Relaxed structures from a DFT study of Ru on Cd's site in CdS (P63mc)

They can include metastable forms and reference structures, such as a clean host or a free molecule. Learned potentials proposed many of the starting structures, and made any amorphous part.

A periodic cell (Cd47RuS48, charge -1, atomic moments summing to 2.5 μB), relaxed in r2SCAN+rVV10:
96
Lattice="0 0 13.4722 12.4308 7.1769 0 0 14.3539 0" pbc="T T T"
S 0.009 2.396 2.414
S 2.07 5.984 2.531
S 6.215 5.979 2.534
S 10.355 5.989 2.524
S 0.001 9.58 2.535
S 4.145 9.573 2.537
S 8.29 9.561 2.529
S 2.078 13.164 2.533
S 6.224 13.153 2.535
S 10.369 13.157 2.523
S 4.148 16.74 2.53
S 8.293 16.746 2.533
Cd 2.028 1.228 3.341
Cd 0.004 4.729 3.338
Cd 10.415 8.405 3.334
Cd 8.305 11.955 3.346
Cd 10.365 15.536 3.348
Cd 12.429 19.157 3.349
Cd 4.137 4.778 3.35
Cd 8.299 4.791 3.35
Cd 2.07 8.369 3.353
Cd 6.224 8.377 3.354
Cd 4.138 11.972 3.356
Cd 6.212 15.552 3.351
S 2.077 1.199 5.892
S 0.003 4.79 5.889
S 4.147 4.787 5.897
S 2.073 8.376 5.898
S 6.217 8.378 5.9
S 10.363 8.376 5.885
S 0.001 11.963 5.896
S 4.141 11.965 5.901
S 8.288 11.964 5.893
S 10.361 15.548 5.893
S 6.217 15.553 5.897
S 8.293 19.14 5.896
Cd 0.004 2.396 6.731
Cd 4.141 2.393 6.737
Cd 2.07 5.979 6.734
Cd 6.22 5.983 6.728
Cd 10.365 5.992 6.734
Cd -0.001 9.572 6.731
Cd 4.144 9.573 6.734
Cd 8.298 9.57 6.732
Cd 2.069 13.169 6.737
Cd 6.218 13.158 6.73
Cd 10.366 13.153 6.733
Cd 8.292 16.747 6.727
S 0.006 2.397 9.255
S 2.067 5.983 9.27
S 6.214 5.982 9.268
S 10.361 5.991 9.268
S 0.003 9.581 9.27
S 4.145 9.575 9.274
S 8.296 9.564 9.265
S 2.075 13.171 9.271
S 6.222 13.155 9.269
S 10.367 13.156 9.269
S 4.145 16.744 9.273
S 8.293 16.748 9.267
Cd 4.138 4.785 10.113
Cd 8.294 4.791 10.106
Cd 2.071 8.373 10.112
Cd 6.224 8.378 10.108
Cd 0.004 11.977 10.114
Cd 4.14 11.971 10.112
Cd 8.296 11.955 10.111
Cd 10.365 15.547 10.108
Cd 6.217 15.55 10.108
Cd 2.063 1.212 10.163
Cd 0.003 4.772 10.159
Cd 10.382 8.387 10.156
S 4.135 4.779 12.646
S 2.063 8.356 12.647
S 6.211 8.375 12.646
S 4.127 11.965 12.648
S 8.279 11.952 12.644
S 6.201 15.547 12.644
S 10.356 15.535 12.643
S 8.288 19.135 12.643
S 12.423 19.137 12.647
S 1.956 1.252 12.675
S 10.459 8.433 12.669
S 12.419 11.829 12.673
Cd 4.077 2.358 13.448
Cd 10.356 6.044 13.441
Cd 8.338 9.533 13.449
Cd 10.404 13.109 13.441
Cd 2.006 5.932 13.452
Cd 6.203 5.973 13.462
Cd 4.131 9.569 13.464
Ru 12.424 9.562 13.465
Cd 6.215 13.148 13.463
Cd 2.055 13.222 13.453
Cd 8.284 16.737 13.461
Cd 12.425 16.75 13.463

A periodic cell (Cd47RuS48, charge +1, atomic moments summing to 0.8 μB), relaxed in r2SCAN+rVV10:
96
Lattice="0 0 13.4722 12.4308 7.1769 0 0 14.3539 0" pbc="T T T"
Cd 4.102 2.375 0.009
Cd 2.059 5.957 0.015
Cd 6.195 5.96 0.005
Cd 8.357 9.6 0.01
Cd 2.063 13.017 0.034
Cd 6.197 13.155 0.009
Cd 10.241 13.214 0.043
Cd 12.42 16.711 0.01
Cd 10.426 20.352 0.011
S 0.026 2.41 2.182
S 4.144 2.397 2.535
S 2.085 5.978 2.541
S 6.205 5.974 2.54
S 0.002 9.556 2.543
S 4.156 9.554 2.526
S 8.296 9.58 2.536
S 6.211 13.158 2.542
S 8.28 16.76 2.529
S 10.374 20.328 2.536
S 2.068 13.118 2.554
S 10.324 13.171 2.56
Cd 10.392 8.388 3.277
Cd 12.421 11.961 3.277
Cd 2.059 15.537 3.277
Cd 4.147 4.781 3.399
Cd 8.283 4.795 3.368
Cd 2.082 8.374 3.373
Cd 6.225 8.365 3.368
Cd 4.158 11.937 3.376
Cd 8.264 11.961 3.406
Cd 6.219 15.551 3.367
Cd 10.346 15.574 3.381
Cd 12.424 19.111 3.4
S 2.045 1.202 5.82
S 10.395 8.39 5.821
S 12.427 11.933 5.82
S 4.135 4.775 5.929
S 8.298 4.795 5.903
S 2.081 8.355 5.906
S 6.233 8.372 5.903
S 4.138 11.949 5.907
S 8.281 11.949 5.932
S 10.348 15.544 5.912
S 6.205 15.557 5.902
S 12.421 19.129 5.928
Cd 0.008 2.396 6.748
Cd 2.042 5.959 6.729
Cd 6.215 5.977 6.728
Cd 10.361 6.016 6.729
Cd 0.004 9.55 6.726
Cd 8.321 9.544 6.729
Cd 4.154 9.555 6.738
Cd 10.378 13.14 6.714
Cd 2.07 13.174 6.701
Cd 6.205 13.162 6.726
Cd 4.113 16.723 6.731
Cd 8.278 16.755 6.732
S 0.035 2.408 9.282
S 2.041 5.962 9.283
S 6.208 5.965 9.27
S 10.361 6.013 9.282
S 4.162 9.545 9.28
S 8.328 9.538 9.285
S 0.007 9.551 9.265
S 2.082 13.155 9.255
S 6.215 13.156 9.265
S 10.372 13.151 9.263
S 4.122 16.712 9.283
S 8.283 16.754 9.277
Cd 4.135 4.769 10.076
Cd 8.29 4.791 10.104
Cd 2.08 8.363 10.104
Cd 6.237 8.355 10.108
Cd 10.414 8.391 10.145
Cd 0.003 11.947 10.055
Cd 4.15 11.944 10.087
Cd 8.285 11.954 10.058
Cd 2.066 15.517 10.147
Cd 6.22 15.545 10.105
Cd 10.354 15.55 10.088
Cd 12.411 11.962 10.164
S 4.119 4.761 12.629
S 8.321 4.846 12.649
S 4.153 11.923 12.632
S 8.256 11.962 12.607
S 10.326 15.568 12.634
S 12.422 19.089 12.604
S 2.073 8.341 12.65
S 6.298 8.362 12.653
S 6.184 15.555 12.652
S 1.909 1.142 12.755
S 10.639 8.514 12.752
S 12.322 11.856 12.766
Ru 0.104 2.452 13.368
Cd 4.184 9.52 13.464
Cd 8.259 16.794 13.464

A periodic cell (Cd23RuS24, charge +1, atomic moments summing to 0.8 μB), relaxed in r2SCAN+rVV10:
48
Lattice="8.2872 0 -6.7361 -4.1436 7.1769 -6.7361 4.1436 7.1769 6.7361" pbc="T T T"
S 4.171 4.752 -7.563
S 2.024 8.377 -7.638
S 6.197 8.371 -7.64
Ru 8.194 2.463 -6.823
Cd 2.094 5.982 -6.757
Cd 6.24 5.979 -6.778
Cd 4.186 2.376 -6.684
Cd -2.12 6.007 -6.691
Cd 4.114 9.533 -6.734
Cd 8.282 9.528 -6.728
Cd 6.209 13.034 -6.748
S 8.255 2.388 -4.539
S -2.065 5.97 -4.154
S 2.067 5.987 -4.211
S 6.218 5.989 -4.245
S 8.3 9.532 -4.182
S -0.013 9.576 -4.247
S 4.136 9.573 -4.205
S 6.216 13.119 -4.218
S 4.11 2.389 -4.144
Cd 8.279 4.765 -3.461
Cd 6.215 1.169 -3.45
Cd 4.151 4.814 -3.382
Cd -2.098 8.397 -3.449
Cd 2.052 8.379 -3.388
Cd 6.205 8.37 -3.363
Cd 8.281 11.928 -3.37
Cd 0.024 11.951 -3.372
Cd 4.128 11.961 -3.354
Cd 2.006 1.22 -3.336
Cd 0.027 4.782 -3.345
Cd 10.372 8.375 -3.31
S 8.275 4.735 -0.914
S 2.082 8.377 -0.85
S 4.171 4.801 -0.844
S 6.254 8.384 -0.82
S 0.021 11.922 -0.833
S 4.11 12.021 -0.817
S 1.781 1.322 -0.718
S 0.101 4.681 -0.736
S 10.537 8.341 -0.71
Cd 4.089 2.41 -0.046
Cd 6.253 5.982 0.005
Cd 4.152 9.601 -0.027
Cd 2.162 6.03 0.05
S 4.11 9.586 2.527
S 2.089 5.989 2.577
S 6.219 6.014 2.551

A periodic cell (Cd23RuS24, charge +3, net moment 1 μB), relaxed in HSE06:
48
Lattice="8.2872 0 -6.7361 -4.1436 7.1769 -6.7361 4.1436 7.1769 6.7361" pbc="T T T"
Cd 2.009 8.319 -10.118
S 4.115 4.774 -7.577
S 2.05 8.389 -7.609
S 6.19 8.371 -7.6
Ru 8.27 2.393 -6.736
Cd 4.056 2.458 -6.655
Cd 2.052 5.999 -6.719
Cd 6.102 6.009 -6.726
Cd 8.269 9.547 -6.705
Cd 4.125 9.579 -6.709
Cd 6.216 13.052 -6.716
S 8.28 2.393 -4.534
S 2.054 5.999 -4.181
S 6.205 5.987 -4.229
S -0.002 9.583 -4.234
S 4.142 9.584 -4.194
S 8.291 9.553 -4.169
S 6.215 13.158 -4.224
S 4.135 2.412 -4.141
S -2.078 5.972 -4.142
Cd 0.025 4.752 -3.467
Cd 4.135 4.831 -3.377
Cd 8.269 4.895 -3.378
Cd -1.966 8.343 -3.361
Cd 2.08 8.389 -3.371
Cd 6.202 8.382 -3.367
Cd 8.257 11.942 -3.371
Cd 0.03 11.952 -3.359
Cd 4.145 11.964 -3.356
S 8.276 4.793 -0.871
S 4.14 4.805 -0.848
S 2.029 8.339 -0.834
S 6.248 8.363 -0.829
S -0.014 11.947 -0.832
S 4.114 12.008 -0.821
S 1.781 1.335 -0.695
S -0.03 4.467 -0.729
S 10.604 8.552 -0.731
Cd 4.135 9.571 -0.086
Cd 4.2 2.469 0.005
Cd 6.211 5.988 0.032
Cd 2.17 6.017 0.068
Cd 2.028 13.059 0.077
S 4.138 9.57 2.481
S 2.087 5.979 2.575
S 6.221 5.998 2.573
Cd 2.093 8.398 3.285
Cd 6.181 8.389 3.271

A periodic cell (Cd23RuS24, charge +2), relaxed in HSE06:
48
Lattice="8.2872 0 -6.7361 -4.1436 7.1769 -6.7361 4.1436 7.1769 6.7361" pbc="T T T"
S 4.1 4.785 -7.568
S 2.039 8.401 -7.604
S 6.187 8.362 -7.61
Cd 4.103 2.442 -6.671
Ru 8.26 2.398 -6.743
Cd 2.037 6.006 -6.72
Cd 6.135 5.984 -6.744
Cd 8.266 9.543 -6.719
Cd 4.126 9.581 -6.715
Cd 6.224 13.111 -6.731
S 8.273 2.401 -4.494
S 2.041 5.993 -4.178
S 6.199 5.993 -4.231
S -0.002 9.586 -4.216
S 4.137 9.587 -4.191
S 8.291 9.559 -4.177
S 6.214 13.165 -4.219
S 4.117 2.406 -4.147
S -2.076 5.976 -4.139
Cd 6.17 1.173 -3.391
Cd 0.008 4.749 -3.407
Cd 4.13 4.824 -3.377
Cd 8.262 4.849 -3.396
Cd -2.034 8.376 -3.399
Cd 2.071 8.387 -3.364
Cd 6.205 8.383 -3.369
Cd 8.26 11.949 -3.365
Cd 0.023 11.962 -3.357
Cd 4.138 11.978 -3.361
S 8.286 4.799 -0.872
S 4.137 4.803 -0.841
S 2.036 8.327 -0.825
S 6.251 8.374 -0.829
S -0.011 11.946 -0.825
S 4.096 12.012 -0.823
S 1.807 1.331 -0.718
S -0.007 4.514 -0.732
S 10.565 8.518 -0.731
Cd 4.133 9.573 -0.079
Cd 4.151 2.451 0.009
Cd 6.212 5.99 0.023
Cd 2.119 5.977 0.065
Cd 2.018 13.108 0.076
S 4.134 9.576 2.479
S 2.078 5.993 2.587
S 6.214 6.012 2.565
Cd 2.094 8.408 3.327
Cd 6.162 8.397 3.339

A periodic cell (Cd23RuS24, charge +1, net moment 1 μB), relaxed in HSE06:
48
Lattice="8.2872 0 -6.7361 -4.1436 7.1769 -6.7361 4.1436 7.1769 6.7361" pbc="T T T"
S 6.174 8.408 -7.652
S 4.102 4.782 -7.571
S 2.062 8.394 -7.633
Cd 4.197 2.415 -6.694
Cd 2.042 6.004 -6.729
Cd 6.115 6.048 -6.745
Cd 8.271 9.525 -6.731
Cd 4.122 9.609 -6.736
S 8.291 2.439 -4.529
S 4.132 2.395 -4.157
S -2.065 5.967 -4.156
S 2.032 5.992 -4.183
S 6.184 6.009 -4.216
S 8.319 9.549 -4.183
S 0.007 9.566 -4.244
S 4.151 9.582 -4.206
S 6.231 13.173 -4.245
Cd -2.084 8.395 -3.459
Cd 6.247 1.211 -3.441
Cd 4.12 4.812 -3.375
Cd 8.264 4.81 -3.44
Cd 2.08 8.388 -3.365
Cd 6.223 8.393 -3.355
Cd 0.023 11.943 -3.378
Cd 4.162 11.981 -3.388
Cd 8.271 11.95 -3.374
Cd 0 4.772 -3.304
S 8.306 4.818 -0.897
S 4.143 11.952 -0.851
S 4.104 4.771 -0.833
S 2.068 8.331 -0.823
S 6.289 8.366 -0.818
S 0.001 11.918 -0.841
S 1.896 1.157 -0.744
S -0.091 4.662 -0.692
S 10.61 8.521 -0.728
Ru 0.079 2.44 -0.084
Cd 4.109 2.369 -0.041
Cd 6.202 5.958 -0.02
Cd 10.397 5.996 -0.044
Cd 4.172 9.545 -0.036
Cd 2.067 13.054 0.047
Cd 2.059 5.963 0.057
S 6.222 5.983 2.525
S 4.177 9.594 2.516
S 2.089 6.011 2.592
Cd 2.132 8.417 3.389
Cd 6.201 8.354 3.38

A periodic cell (Cd23RuS24, charge -1, net moment 3 μB), relaxed in HSE06:
48
Lattice="8.2872 0 -6.7361 -4.1436 7.1769 -6.7361 4.1436 7.1769 6.7361" pbc="T T T"
Cd 4.155 4.8 -10.119
Cd 6.178 8.403 -10.12
S 4.135 4.775 -7.576
S 2.058 8.37 -7.57
S 6.21 8.356 -7.568
Cd 6.258 5.932 -6.772
Cd -2.086 6.039 -6.753
Ru 8.277 2.381 -6.74
Cd 2.066 5.97 -6.749
Cd 4.138 9.558 -6.74
S 8.293 2.395 -4.279
S 4.148 2.388 -4.204
S -2.054 5.99 -4.202
S 2.078 5.98 -4.207
S 6.229 5.98 -4.213
S 0.003 9.575 -4.204
S 4.153 9.574 -4.196
S 8.304 9.576 -4.208
S 6.22 13.168 -4.209
Cd 6.265 1.228 -3.387
Cd 8.299 4.737 -3.386
Cd 4.159 4.781 -3.38
Cd 2.07 8.374 -3.379
Cd 6.237 8.367 -3.384
Cd 4.152 11.98 -3.378
Cd 2.075 1.214 -3.318
Cd 0.005 4.782 -3.326
Cd 10.38 8.381 -3.325
S 1.987 1.24 -0.806
S -0.002 4.683 -0.815
S 4.135 4.78 -0.837
S 8.285 4.779 -0.832
S 2.064 8.353 -0.84
S 6.215 8.369 -0.843
S 10.422 8.412 -0.812
S -0.005 11.959 -0.834
S 4.124 11.962 -0.839
Cd 4.088 2.363 -0.025
Cd 2.017 5.938 -0.016
Cd 6.204 5.972 -0.008
Cd 10.353 6.032 -0.032
Cd 8.327 9.535 -0.02
Cd -0.005 9.566 -0.014
Cd 4.136 9.562 -0.011
S 2.071 5.993 2.534
S 6.217 5.996 2.533
S 4.152 9.575 2.514
Cd 4.142 4.793 3.36

A periodic cell (Cd23RuS24, charge +4, net moment 2 μB), relaxed in HSE06:
48
Lattice="8.2872 0 -6.7361 -4.1436 7.1769 -6.7361 4.1436 7.1769 6.7361" pbc="T T T"
Cd 1.959 8.287 -10.094
S 4.131 4.775 -7.595
S 2.082 8.377 -7.609
S 6.207 8.39 -7.612
Ru 8.278 2.39 -6.743
Cd 4.014 2.477 -6.666
Cd 2.071 5.994 -6.713
Cd 6.058 6.06 -6.722
Cd 4.144 9.58 -6.707
Cd 8.284 9.553 -6.706
Cd 0.142 9.664 -6.707
Cd 6.219 13.005 -6.715
S 8.296 2.378 -4.575
S 4.143 2.416 -4.164
S -2.085 5.969 -4.153
S 2.065 5.997 -4.179
S 6.21 5.985 -4.245
S 0.01 9.577 -4.231
S 4.143 9.577 -4.201
S 8.281 9.551 -4.172
S 6.223 13.159 -4.235
Cd 0.025 4.756 -3.532
Cd 4.144 4.831 -3.386
Cd 8.261 4.933 -3.359
Cd -1.933 8.323 -3.361
Cd 2.092 8.384 -3.364
Cd 6.193 8.383 -3.368
Cd 0.048 11.94 -3.359
Cd 4.155 11.949 -3.364
Cd 8.256 11.936 -3.382
S 4.14 4.791 -0.861
S 8.274 4.785 -0.873
S 2.039 8.348 -0.832
S 6.248 8.345 -0.835
S 0.003 11.954 -0.839
S 4.148 11.996 -0.831
S 1.762 1.375 -0.711
S 0.01 4.431 -0.723
S 10.639 8.545 -0.706
Cd 4.148 9.565 -0.086
Cd 6.214 5.975 0.029
Cd 2.219 6.045 0.081
Cd 2.061 12.984 0.084
S 4.139 9.559 2.489
S 2.096 5.955 2.58
S 6.233 5.976 2.566
Cd 2.075 8.383 3.216
Cd 6.194 8.367 3.2

A periodic cell (Cd23RuS24, charge -2), relaxed in HSE06:
48
Lattice="8.2872 0 -6.7361 -4.1436 7.1769 -6.7361 4.1436 7.1769 6.7361" pbc="T T T"
Cd 4.175 4.844 -10.116
S 4.108 4.795 -7.576
S 2.023 8.402 -7.639
S 6.215 8.314 -7.513
Cd 6.283 5.868 -6.756
Cd -2.062 6.083 -6.761
Cd 4.112 9.569 -6.772
Cd 2.029 6.006 -6.749
Ru 8.017 2.222 -6.423
S 6.272 13.238 -4.261
S 4.151 2.36 -4.217
S 8.522 2.512 -4.18
S -2.003 5.985 -4.185
S 2.031 5.959 -4.191
S 6.225 5.973 -4.188
S 0.074 9.579 -4.235
S 4.164 9.596 -4.215
S 8.303 9.622 -4.24
Cd 6.366 1.323 -3.486
Cd 4.133 4.764 -3.394
Cd 2.111 8.358 -3.371
Cd 6.248 8.385 -3.424
Cd 4.188 12.033 -3.438
Cd 8.336 4.86 -3.298
Cd -1.953 8.367 -3.307
Cd 2.045 1.226 -3.184
Cd -0.018 4.706 -3.193
S 10.472 8.48 -0.979
S 6.256 8.355 -0.885
S 0.023 11.955 -0.869
S 4.116 11.972 -0.895
S 4.088 4.739 -0.847
S 8.303 4.84 -0.767
S 2.052 8.264 -0.833
S 1.662 1.333 -0.651
S -0.105 4.325 -0.661
Cd 3.963 2.284 -0.066
Cd 10.426 6.103 -0.085
Cd 4.148 9.55 -0.099
Cd 1.889 5.798 -0.047
Cd 6.142 5.97 -0.008
Cd 8.356 9.548 -0.042
Cd 0.011 9.565 -0.045
S 4.222 9.596 2.43
S 2.096 6.015 2.497
S 6.229 6.043 2.532
Cd 2.139 8.433 3.243
Cd 4.167 4.8 3.327

A periodic cell (Cd23RuS24, charge -2, net moment 2 μB), relaxed in HSE06:
48
Lattice="8.2872 0 -6.7361 -4.1436 7.1769 -6.7361 4.1436 7.1769 6.7361" pbc="T T T"
Cd 4.166 4.803 -10.108
Cd 6.186 8.405 -10.127
S 4.136 4.773 -7.569
S 2.048 8.363 -7.582
S 6.202 8.355 -7.575
Cd 6.253 5.934 -6.76
Cd -2.086 6.026 -6.757
Cd 2.053 5.964 -6.754
Cd 4.124 9.556 -6.762
Ru 8.27 2.373 -6.739
Cd 8.272 9.56 -6.747
S 8.3 2.4 -4.284
S 4.152 2.396 -4.212
S -2.048 5.993 -4.206
S 2.082 5.984 -4.212
S 6.234 5.985 -4.207
S 0.012 9.576 -4.207
S 4.154 9.576 -4.212
S 8.312 9.579 -4.205
S 6.231 13.169 -4.207
Cd 6.259 1.23 -3.395
Cd 8.31 4.742 -3.39
Cd 4.163 4.789 -3.375
Cd 2.082 8.379 -3.377
Cd 6.236 8.382 -3.387
Cd 4.157 11.976 -3.384
Cd 2.084 1.214 -3.313
Cd 0.014 4.789 -3.32
Cd 10.391 8.392 -3.309
S 1.982 1.228 -0.803
S -0.01 4.686 -0.809
S 4.124 4.772 -0.835
S 8.279 4.781 -0.837
S 2.058 8.353 -0.837
S 6.207 8.366 -0.846
S 10.418 8.408 -0.804
S 4.121 11.945 -0.844
S -0.01 11.956 -0.834
Cd 4.079 2.358 -0.022
Cd 2.012 5.939 -0.006
Cd 6.197 5.97 -0.015
Cd 10.35 6.021 -0.025
Cd 8.316 9.533 -0.022
Cd 4.128 9.553 0.001
S 2.08 6.007 2.537
S 6.223 5.998 2.529
S 4.164 9.582 2.524
Cd 4.151 4.796 3.359

A periodic cell (Cd23RuS24, charge -4), relaxed in HSE06:
48
Lattice="8.2872 0 -6.7361 -4.1436 7.1769 -6.7361 4.1436 7.1769 6.7361" pbc="T T T"
Cd 4.206 4.821 -10.098
S 1.982 8.436 -7.865
S 4.168 4.814 -7.569
S 6.244 8.319 -7.501
S 8.017 3.822 -7.009
Cd 4.068 9.537 -6.965
Cd 6.49 5.825 -6.803
Cd 2.107 6.115 -6.846
Cd 6.213 13.086 -6.759
Cd -2.093 6.022 -6.735
Cd 4.368 2.421 -6.649
Ru 7.837 1.834 -6.116
S 2.091 6.067 -4.316
S 0.178 9.589 -4.298
S 4.21 9.623 -4.343
S -1.956 5.905 -4.19
S 6.228 6.017 -4.169
S 8.332 9.597 -4.244
S 6.249 13.136 -4.222
S 3.881 2.45 -4.127
S 8.723 2.458 -4.027
Cd 6.261 1.453 -3.928
Cd 8.386 4.852 -3.472
Cd 4.105 4.851 -3.373
Cd 2.208 8.393 -3.374
Cd 6.249 8.423 -3.395
Cd 4.132 12.006 -3.446
Cd -1.787 8.274 -3.313
Cd 1.859 1.277 -3.11
Cd 0.087 4.96 -2.741
S 8.224 4.825 -0.869
S 10.377 8.243 -0.921
S 0.011 11.919 -0.923
S 4.145 12.039 -0.901
S 4.055 4.823 -0.821
S 2.197 8.415 -0.848
S 6.288 8.464 -0.843
S 1.704 1.257 -0.581
Cd 1.581 5.775 -0.316
Cd 3.985 2.34 -0.147
Cd 0.072 9.52 -0.061
Cd 6.131 6.049 -0.046
Cd 4.215 9.662 0.047
S 2.114 6.086 2.329
S 6.198 6.083 2.524
S 4.142 9.801 2.559
Cd 4.095 4.81 3.235
Cd 2.18 8.421 3.316

A periodic cell (Cd23RuS24, charge -3, net moment 1 μB), relaxed in HSE06 with forces of up to 0.20 eV/Å left:
48
Lattice="8.2872 0 -6.7361 -4.1436 7.1769 -6.7361 4.1436 7.1769 6.7361" pbc="T T T"
Cd 4.171 4.826 -10.09
S 2.022 8.389 -7.854
S 4.099 4.793 -7.551
S 6.221 8.286 -7.501
Cd 4.057 9.521 -6.875
Cd 2.016 6.074 -6.816
Cd 4.199 2.366 -6.739
Cd 6.278 5.841 -6.727
Cd -2.13 6.078 -6.742
Ru 7.939 2.182 -6.187
S 0.123 9.561 -4.286
S 4.152 9.574 -4.285
S 4.07 2.371 -4.196
S -2.003 5.953 -4.178
S 2.048 5.966 -4.245
S 6.224 5.992 -4.171
S 8.315 9.604 -4.224
S 6.229 13.13 -4.207
S 8.706 2.63 -4.059
Cd 6.453 1.362 -3.94
Cd 4.133 4.762 -3.394
Cd 2.137 8.343 -3.378
Cd 6.229 8.411 -3.42
Cd 4.132 11.977 -3.417
Cd 8.362 4.946 -3.267
Cd -1.887 8.333 -3.311
Cd 2.027 1.215 -3.171
Cd 0.028 4.731 -3.194
S 6.204 8.388 -0.88
S 10.413 8.433 -0.877
S -0.005 11.929 -0.871
S 4.08 11.983 -0.867
S 4.105 4.753 -0.842
S 2.057 8.28 -0.842
S 1.752 1.297 -0.667
S -0.083 4.415 -0.688
S 8.289 4.826 -0.737
Cd 4.04 2.271 -0.128
Cd 4.116 9.573 -0.056
Cd 1.911 5.81 -0.041
Cd 6.159 5.999 -0.009
Cd 10.419 6.087 -0.012
Cd 0.001 9.543 -0.028
S 6.201 6.032 2.539
S 2.128 6.076 2.489
S 4.2 9.605 2.464
Cd 4.138 4.767 3.315
Cd 2.144 8.455 3.363

A periodic cell (Cd23RuS24, net moment 2 μB), relaxed in HSE06:
48
Lattice="8.2872 0 -6.7361 -4.1436 7.1769 -6.7361 4.1436 7.1769 6.7361" pbc="T T T"
Cd 4.136 4.806 -10.111
S 4.086 4.783 -7.57
S 2.056 8.39 -7.614
S 6.187 8.359 -7.583
Cd 4.193 2.382 -6.751
Ru 8.261 2.364 -6.718
Cd 2.029 5.998 -6.724
Cd 6.152 5.971 -6.731
Cd 4.125 9.589 -6.738
S 8.409 2.476 -4.343
S 6.246 13.216 -4.252
S 4.158 2.375 -4.197
S -2.046 5.97 -4.163
S 2.036 5.97 -4.174
S 6.199 5.988 -4.19
S 0.043 9.57 -4.214
S 4.155 9.591 -4.199
S 8.292 9.589 -4.219
Cd 6.317 1.268 -3.438
Cd 4.13 4.776 -3.379
Cd 8.296 4.819 -3.368
Cd -2.035 8.386 -3.389
Cd 2.1 8.368 -3.355
Cd 6.23 8.384 -3.381
Cd 0.025 11.961 -3.383
Cd 4.18 12.007 -3.403
Cd 2.073 1.193 -3.298
Cd -0.011 4.737 -3.279
S 10.499 8.488 -0.9
S 4.13 11.948 -0.859
S 4.101 4.751 -0.833
S 8.297 4.819 -0.831
S 2.06 8.306 -0.815
S 6.252 8.359 -0.844
S -0.004 11.938 -0.845
S 1.913 1.17 -0.737
S -0.118 4.603 -0.712
Cd 10.393 6.059 -0.069
Cd 4.077 2.342 -0.02
Cd 1.991 5.888 0.006
Cd 6.176 5.963 -0.011
Cd -0.014 9.545 -0.022
Cd 4.157 9.543 -0.039
Cd 2.066 13.107 0.031
S 2.091 5.995 2.54
S 6.227 6 2.53
S 4.192 9.577 2.499
Cd 2.103 8.407 3.291

A periodic cell (Cd23RuS24, net moment 4 μB), relaxed in HSE06:
48
Lattice="8.2872 0 -6.7361 -4.1436 7.1769 -6.7361 4.1436 7.1769 6.7361" pbc="T T T"
Cd 4.145 4.797 -10.111
S 4.118 4.771 -7.571
S 2.06 8.372 -7.581
S 6.202 8.361 -7.576
Ru 8.284 2.375 -6.733
Cd 2.05 5.98 -6.733
Cd 6.194 5.962 -6.748
Cd 4.133 9.574 -6.741
Cd 8.277 9.555 -6.748
S 8.312 2.408 -4.272
S 4.153 2.387 -4.19
S -2.057 5.979 -4.197
S 2.068 5.986 -4.195
S 6.219 5.98 -4.21
S 0.009 9.57 -4.206
S 4.158 9.582 -4.202
S 8.304 9.579 -4.206
S 6.229 13.176 -4.227
Cd 6.258 1.215 -3.388
Cd 4.143 4.785 -3.377
Cd 8.297 4.789 -3.381
Cd -2.061 8.378 -3.379
Cd 2.088 8.38 -3.365
Cd 6.234 8.377 -3.386
Cd 4.162 11.987 -3.389
Cd 2.078 1.203 -3.342
Cd 0.008 4.775 -3.343
S 2.006 1.208 -0.79
S -0.035 4.697 -0.805
S 4.124 4.773 -0.834
S 8.289 4.792 -0.84
S 2.061 8.342 -0.829
S 6.219 8.367 -0.845
S 10.412 8.431 -0.836
S -0.014 11.95 -0.843
S 4.129 11.96 -0.845
Cd 4.119 2.374 -0.014
Cd 2.035 5.939 -0.002
Cd 6.197 5.973 -0.013
Cd 10.365 6.014 -0.036
Cd 4.142 9.558 -0.023
Cd 8.295 9.554 0.002
Cd 2.056 13.143 0.002
S 2.081 5.987 2.536
S 6.222 5.998 2.528
S 4.165 9.577 2.518
Cd 4.158 4.785 3.355
Cd 2.097 8.389 3.35

A periodic cell (Cd23RuS24, charge +4, net moment 2 μB), relaxed in DD-RSH-CAM:
48
Lattice="8.2872 0 -6.7361 -4.1436 7.1769 -6.7361 4.1436 7.1769 6.7361" pbc="T T T"
Cd 1.941 8.274 -10.089
S 4.125 4.777 -7.593
S 2.086 8.374 -7.608
S 6.207 8.396 -7.613
Ru 8.279 2.39 -6.741
Cd 3.999 2.488 -6.656
Cd 2.071 5.995 -6.711
Cd 6.039 6.074 -6.715
Cd 4.144 9.577 -6.707
Cd 8.281 9.553 -6.704
Cd 0.161 9.673 -6.702
Cd 6.216 12.983 -6.709
S 8.292 2.383 -4.583
S 4.144 2.422 -4.157
S 2.067 6.004 -4.176
S 6.204 5.987 -4.241
S 0.015 9.581 -4.229
S 4.145 9.576 -4.199
S 8.275 9.551 -4.171
S 6.223 13.151 -4.233
S -2.089 5.966 -4.147
Cd 0.025 4.758 -3.56
Cd 4.139 4.835 -3.38
Cd 8.261 4.956 -3.355
Cd -1.914 8.315 -3.357
Cd 2.093 8.39 -3.361
Cd 6.192 8.379 -3.365
Cd 0.052 11.942 -3.358
Cd 4.158 11.946 -3.361
Cd 8.254 11.931 -3.378
S 4.146 4.795 -0.86
S 8.271 4.78 -0.873
S 2.035 8.346 -0.829
S 6.249 8.342 -0.832
S 0.001 11.947 -0.841
S 4.15 11.998 -0.828
S 1.752 1.376 -0.708
S 0.007 4.42 -0.718
S 10.651 8.553 -0.71
Cd 4.146 9.564 -0.102
Cd 6.218 5.974 0.031
Cd 2.236 6.051 0.089
Cd 2.057 12.961 0.094
S 4.14 9.561 2.472
S 2.103 5.955 2.584
S 6.237 5.972 2.565
Cd 2.078 8.386 3.184
Cd 6.193 8.367 3.169
